First-principles data

Sr₃BiO₆ (space group R3̄, No. 148), uniaxial strain ε = +0.5% along [0001]
functional: PBEsol
remark: doubtful: the average over energy may be far from the value at the Fermi level itself, and can even change the other way
DOS within ~0.2 eV of EF: 1.126 states/eV per atom

ordered Mg₀.₅Zn₀.₅O (space group C2/m, No. 12), under 8 GPa pressure
functional: r2SCAN
lattice parameter a: 19.39 Å
lattice parameter b: 2.957 Å
lattice constant c: 5.118 Å
theoretical density: 5.530 g cm⁻³
mean nearest-neighbor separation: 2.077 Å
distance from zinc to the closest atom in its first coordination shell: 2.095 Å

PdAuSb2 (space group P-3m1), at 1 GPa
functional: mBEEF
DOS within ~0.2 eV of EF: 0.389 states/eV per atom
mean carrier speed at the Fermi energy: 8.028 10⁵ m/s

CaSnN₂ (space group Pmmn, No. 59)
functional: RPA@r2SCAN
E_f: -0.4 eV per atom

ordered Ta₀.₂₅Nb₀.₇₅N (space group Cm, No. 8)
functional: PET-OMat-S (machine-learned potential)
atomic volume: 11 Å3/atom

C4H2N2O4 (space group P21/c), at 3 GPa
functional: rVV10
atomic volume: 9 Å3/atom
measured: C4H2N2O4 (P21/c) at ambient pressure: volume = 10.12 Å³/atom (293 K, diffraction)

HfZr₂Rh₃ (space group Immm, No. 71), biaxial ε∥ = -0.5%, (001) plane
functional: SevenNet-0 (machine-learned potential)
energy difference ΔE with respect to the unstrained lattice: 0.381 meV atom⁻¹
mean in-plane stress σ∥ (positive = tensile): -0.630 GPa

Fe2Ga2O5 (space group P-3m1)
functional: BEEF-vdW
magnetization M: 0.9 Bohr magnetons per atom

CuPTe3 (space group P42/mnm), -0.75% biaxial strain in the (001) plane
functional: MACE-MPA-0 (machine-learned potential)
atomic volume: 29 Å3/atom

Tl₂TeCl₄Br₂ (space group I4/mmm, No. 139)
functional: PBEsol
direction-averaged hole mass mh (harmonic mean): 2.302 m0

MnIrPt6 (space group I4/mmm), +2.4% biaxial strain in the (001) plane
functional: PET-OMat-S (machine-learned potential)
atomic volume: 16 Å3/atom

ordered Mg₀.₈Zn₀.₂Te (space group R3̄m, No. 166)
functional: PBEsol
atomic volume: 25 Å3/atom

Si₂SbTe₂Se (space group Pm, No. 6)
functional: rVV10
E_f: 0.1 eV per atom

Ca₃Ga₄Al₂ (space group C2/m, No. 12)
functional: PET-MAD-S 1.6 (machine-learned potential)
VRH shear modulus G: 35.77 GPa
Young's modulus E in the Hill approximation: 86.90 GPa
Poisson's ratio (Hill): 0.215
polycrystalline P-wave velocity: 5.110 km/s
transverse wave speed cT in a polycrystalline solid: 3.079 km/s
θD from elastic constants: 360.9 K

Ta₄Fe₂NiPtSn₄ (space group I4̄, No. 82)
functional: r2SCAN
K0: 177 GPa

W₂FeB₂ (space group P4/mbm, No. 127), uniaxial strain ε = +1.5% along [001]
functional: PBEsol
remark: doubtful
MAE (positive for easy axis): 0.114 meV atom⁻¹
MAE density (easy axis if positive): 1.761 MJ/m³